First-principles data

[PBEsol] Cd3Zr2 in P4/nmm (remark: without LO-TO splitting): ω_max(Γ) = 198 cm⁻¹
[PBEsol] AlGa2P2As in I-4m2, at 2 GPa (remark: without LO-TO splitting): ω_max(Γ) = 441 cm⁻¹
[SOGGA] CdNa2STe in P3m1, +1.12% shear strain between [1-100] and [0001] (remark: without LO-TO splitting): ω_max(Γ) = 259 cm⁻¹
[rVV10] TeSe2 in C2/m, +2% uniaxial strain along [001] (remark: without LO-TO splitting): ω_max(Γ) = 169 cm⁻¹
[r2SCAN] CsCa2NaCl6 in R3 (remark: without LO-TO splitting): ω_max(Γ) = 265 cm⁻¹
[r2SCAN] ordered Ir3Si0.5Ge0.5 in I-42m (remark: without LO-TO splitting): ω_max(Γ) = 418 cm⁻¹
[r2SCAN] tetragonal TiPbO3 in P4mm (remark: without LO-TO splitting): ω_max(Γ) = 741 cm⁻¹; vs expt.: highest zone-centre phonon 626.8 cm⁻¹ (tetragonal perovskite, ceramic, 300 K, unpolarised Raman)
[SOGGA11] VCu2KO4 in I-42m (remark: without LO-TO splitting): ω_max(Γ) = 671 cm⁻¹
[r2SCAN] Bi2Si2O7 in C2/m, at 3 GPa (remark: without LO-TO splitting): ω_max(Γ) = 1048 cm⁻¹
[PBEsol] CdZnAg2Au4 in I4/mmm (remark: without LO-TO splitting): ω_max(Γ) = 166 cm⁻¹
[r2SCAN] InCdTi10 in C2/m, -2% uniaxial strain along [100] (remark: without LO-TO splitting): ω_max(Γ) = 266 cm⁻¹
[MACE-MPA-0 (machine-learned potential)] HgPb4Se2Te3 in R3m (remark: without LO-TO splitting): ω_max(Γ) = 140 cm⁻¹